{"compound": "Th₂CN", "space_group": "R3̄m, no. 166", "method": "Eliashberg theory (on r2SCAN's linear response, with PBEsol's spin-orbit correction)", "coherence length without defects in r2SCAN, with any correction for spin-orbit coupling [nm]": 25, "product of λ and the phonons' mean square energy in r2SCAN, with any correction for spin-orbit coupling [meV²]": 887, "logarithmic mean energy of the phonons that couple in r2SCAN, with any correction for spin-orbit coupling [meV]": 26.2}
{"compound": "BaGa2SiS6", "space_group": "P1", "method": "r2SCANh", "calculated least direct gap [eV]": 3.98, "calculated band gap with spin-orbit coupling [eV]": 3.85, "density [g/cm³]": 3.56, "energy above competing phases [meV/atom]": -12, "expt.": "BaGa2SiS6 (trigonal, R3): band gap 3.75 eV, density 3.622 g/cm³ (calculated from lattice parameters, X-ray)"}
{"compound": "Cu₂ZnGeTe₂S₂", "space_group": "P2₁2₁2, no. 18", "method": "r2SCAN+rVV10", "bulk modulus [GPa]": 67}
{"compound": "Nd2NiO4", "space_group": "Cmce", "method": "r2SCAN+U", "volume [Å³ per atom]": 13.1, "expt.": "volume 13.05 Å³/atom (diffraction)"}
{"compound": "Y2MnFeO6", "space_group": "P21/c", "method": "r2SCAN+U", "shear modulus [GPa]": 85, "Young's modulus [GPa]": 220}
{"compound": "Ba₂Zn₃Si", "space_group": "Cm, no. 8", "method": "DFT-r2SCAN", "net magnetic moment [μB per atom]": 0.00}
{"compound": "Zn₂TiON₂", "space_group": "P2₁, no. 4", "method": "DFT-r2SCAN", "shear modulus [GPa]": 55, "Young's modulus [GPa]": 147}
{"compound": "SrMgCr(PO4)2", "space_group": "P-1", "method": "r2SCAN+U", "net magnetic moment [μB per atom]": 0.00}
{"compound": "alpha-germanium monosulfide", "method": "DD-RSH-CAM with spin-orbit coupling", "calculated excess of the least direct gap over the band gap by DD-RSH-CAM [eV]": 0.06}
{"compound": "SrBi₂O₄", "space_group": "C2/m, no. 12", "system": "gap: HSE06, wavelength: 193, period: 100, width: 30, height: 100", "method": "Meep, on r2SCAN+rVV10 with the gap of HSE06", "wire-grid extinction ratio at 193 nm [dB]": 25.3, "wire-grid transmittance at 193 nm [%]": 42}
{"compound": "zircon-type hafnium silicate", "system": "temperature: 300, grain: 1", "method": "Boltzmann equation in r2SCAN", "mean lattice thermal conductivity at 300 K by the Boltzmann equation in r2SCAN [W/(m K)]": 20.25, "lattice thermal conductivity in its worst direction at 300 K by the Boltzmann equation in r2SCAN [W/(m K)]": 19.30, "ratio of the best direction's lattice thermal conductivity to the worst's at 300 K by the Boltzmann equation in r2SCAN": 1.15, "mean width of the phonons, as a share of their frequency, at 300 K by the Boltzmann equation in r2SCAN [%]": 1.00, "share of the lattice thermal conductivity that is tunnelling between modes at 300 K by the Boltzmann equation in r2SCAN [%]": 1.60, "mean lattice thermal conductivity in grains of 1 nm at 300 K by the Boltzmann equation in r2SCAN [W/(m K)]": 1.35, "expt.": "thermal conductivity 13.3 W/(m K) (polycrystal, 97.6% dense, 303 K, laser flash and hot disk)"}
{"compound": "Al₂Si₂O₇(1 1 1̄) surface", "space_group": "C2/c, no. 15", "method": "DFT-r2SCAN", "surface energy [J/m²]": 1.12}
{"compound": "ScTaRu₂(2 1 1) surface", "space_group": "Fm3̄m, no. 225", "method": "DFT-r2SCAN", "work function [eV]": 3.58}
{"compound": "Ba₂SrTeO₆", "space_group": "R3̄, no. 148", "system": "wavelength: 172", "method": "HSE06 with independent particles, at long wavelengths", "long-wave refractive index by independent particles on HSE06's bands": 1.85, "long-wave birefringence by independent particles on HSE06's bands": 0.011}
{"compound": "RuAs₄", "space_group": "C2/m, no. 12", "method": "DFT-r2SCAN", "density [g/cm³]": 6.81, "energy above competing phases [meV/atom]": 25, "cohesive energy [eV/atom]": 3.80}
{"compound": "ordered Ba₀.₈Sr₀.₂O", "space_group": "I4/m, no. 87", "method": "DFT-HSE06", "calculated least direct gap [eV]": 3.44, "calculated band gap with spin-orbit coupling [eV]": 3.41}
{"compound": "BaAg2SiS4", "space_group": "I222", "method": "Boltzmann equation in r2SCAN", "mean width of the phonons, as a share of their frequency, at 300 K by the Boltzmann equation in r2SCAN [%]": 11.01}
{"compound": "SrSc₂S₄", "space_group": "Pnma, no. 62", "method": "DFT-HSE06", "calculated band gap [eV]": 2.33}
{"compound": "CsBeSbSe₃", "space_group": "P2₁/c, no. 14", "method": "r2SCAN+rVV10", "net magnetic moment [μB per atom]": 0.00}
{"compound": "HgZn₂Se₃", "space_group": "Fdd2, no. 43", "method": "r2SCANh", "calculated band gap [eV]": 1.41}
{"compound": "MgNi₃O₆(1̄ 1 3) surface", "space_group": "P1̄, no. 2", "method": "DFT-r2SCAN", "ionization potential [eV]": 5.69}
{"compound": "LaScGe₂O₇", "space_group": "C2, no. 5", "method": "DFT-r2SCAN", "net magnetic moment [μB per atom]": 0.00}
{"compound": "Sr₂GdMoO₆", "space_group": "P2₁/c, no. 14", "method": "r2SCAN+U, at 300 K with vibrations", "volume at 300 K with vibrations by r2SCAN+U [Å³ per atom]": 14.31}
{"compound": "NaPd3Si2", "space_group": "Imm2", "method": "DFT-r2SCAN", "plasma energy in r2SCAN [eV]": 3.11, "resistivity at 300 K of a square wire 8 nm wide in r2SCAN [μΩ cm]": 52.1, "phonon-limited resistivity at 77 K by Ziman's formula in r2SCAN [μΩ cm]": 4.42, "Drude lifetime of the electrons at 300 K in r2SCAN [fs]": 18.0, "rise of the phonon-limited resistivity with temperature at 300 K in r2SCAN [% per K]": 0.371, "ratio of the highest to the lowest resistivity by direction in r2SCAN": 1.07}